Computed values

We ran SevenNet-l3i5 (machine-learned potential) on lithium metaantimonate (space group #148) and found that its volume is 11.8 Å³ per atom. Measurements on LiSbO3 (Pnna) find a volume of 10.78 Å³/atom (diffraction).
When lithium orthogermanate (space group #63) is calculated with PBE+U, the calculated widest gap near the Fermi level is 4.285 eV and the calculated gap between filled and empty levels is 4.285 eV.
When tin incorporated on the gallium sublattice (Sn_Ga) (site 3 of 3) in InGa3N4 (space group #31) (8.33% Sn substitution) is calculated with SCAN, the calculated widest gap near the Fermi level is 0.951 eV and the calculated gap between filled and empty levels is 0.000 eV. Measurements on InGa3N4 (alloy, P63mc) find a band gap of 2.55 eV (film, 105 nm, 295 K, optical transmission).
We ran rev-vdW-DF2 on a two-dimensional crystal of CrGaS2Br2 (space group #25) (2-layer slab) (remark: doubtful) and found that its electron affinity is 5.67 eV.
When the (100) surface of BaCdAsF (space group P4/nmm) (8.8 Å film) is calculated with rSCAN, the electron affinity is 2.45 eV.
When gallium incorporated on the silicon sublattice (Ga_Si) in SnGeSi (space group #164) (on 1 of 8 sublattice sites) is calculated with PBE, the density of states within about 0.4 eV of the Fermi level is 0.129 states/eV per atom.
When the (11-20) surface of MgHgTe2 (space group R3m) (4.6 Å film) is calculated with r2SCAN, the surface energy is 0.23 J/m².
We ran PBEsol on chalcopyrite magnesium germanium diarsenide and found that its volume is 24.7 Å³ per atom.
We ran PBEsol on the (110) surface plane of SnSiO4 (space group #20) (15.3 Å slab) and found that its mean distance to the nearest neighbour is 1.692 Å, its distance between the film's outermost nuclei is 13.25 Å and its shortest distance between two atoms is 1.605 Å.
We ran WC on CuSn4 (space group #68) and found that its elastic Debye temperature is 184.0 K.
When a neutral Hf vacancy in HfZrN2 (space group P-6m2) (36-atom cell, from the pure elements) is calculated with LDA (remark: doubtful: it includes the strain energy of another functional's geometry), the formation energy is 4.87 eV.
We ran TPSS on neutral antisite niobium on the tantalum sublattice (Nb_Ta) in TaNb2N3 (space group #187) (24-atom supercell, referenced to the pure elements) (remark: doubtful: it includes the strain energy of another functional's geometry) and found that its formation energy is -0.07 eV.